Within vdW-DF-cx, BaHgTeS (space group Cmc21) is found to have a volume per atom of 30.8 A^3/atom.
orthorhombic ZnAs2 (space group Pna21, No. 33) was studied in HSE, where its computed smallest direct band-gap energy Eg,dir equals 1.86 eV. As measured, ZnAs2 (P21/c) has a band gap of 0.92 eV.
Within r²SCAN, orthorhombic LiZnAs (space group Pnma, No. 62) is found to have a computed smallest direct band-gap energy Eg,dir of 0.93 eV. Experiment gives LiZnAs (F-43m) a band gap of 1.5 eV (direct).
Within r²SCAN, tetragonal BaCu2Sb2 (space group I4/mmm, No. 139) is found to have a flat-surface solar absorptance of 51 %, a plasmonic figure of merit −ε′/ε″ at 555 nm of 0.00, a reflectance (555 nm) of 50 %, a luminous transmittance in daylight (10 nm film) of 32 %, a difference in %R between polarizations (λ = 555 nm) of 20 points and an intermediate-to-maximum principal plasma frequency ratio of 1.
Within at 0 K, r2SCAN, Li12In4AsP7 (space group C2) is found to have a max. clamped EO coefficient rij of 5.23 pm/V, a max. n³r^S of 110.9 pm/V and a maximum clamped electro-optic figure of merit n³r/ε (ε along the field) of 8.25 pm/V.
hexagonal LiMgSb (space group P63mc, No. 186) was studied in r²SCAN, where its formation energy from the elements equals -0.62 eV per atom.
Within r2SCAN+rVV10, tetragonal BaAu2S8O28 (space group I422, No. 97) is found to have a density of 3.36 g/cm³ and a cohesive energy Ec of 4.20 eV per atom.
Within r²SCAN, gamma-KNO3 is found to have a volume per atom of 15.1 A^3/atom. When KNO3 (R3m) is measured, the volume is 15.04 Å³/atom (123 K, diffraction).
tetragonal BaSmFe2O5 (space group P4/mmm, No. 123) was studied in r²SCAN, where its density equals 6.82 g/cm³ and its energy above the convex hull of competing phases equals 11 meV per atom.
Within PET-MAD, harmonic (on a structure that the potential relaxed and DFT didn't), Ni3N (space group R-3c) is found to have a MLIP-predicted lowest ω_opt(Γ) (< 0 if imaginary) of 127 cm^-1, a MLIP highest zone-center phonon frequency without the non-analytical correction of 628 cm^-1, a phonon ω_min over cell-doubling q (ML potential, < 0 if imaginary) of 97 cm^-1, a largest imaginary phonon frequency from a machine-learning potential (given as negative, 0 if none) of 0 cm^-1, a maximum phonon frequency (machine-learning potential) of 636 cm^-1 and an average phonon frequency from a machine-learning interatomic potential of 282 cm^-1.
orthorhombic KLiSe3 (space group Cmc21, No. 36) was studied in GGA-PBE, where its formation energy from the elements equals -0.73 eV per atom.
Within r2SCAN+rVV10, rhombohedral Pt2SbTe2 (space group R3m, No. 160) is found to have a maximum directional plasma frequency ωp,max of 3.51 eV and a mean plasma frequency ωp,∥ parallel to the layers of 3.51 eV.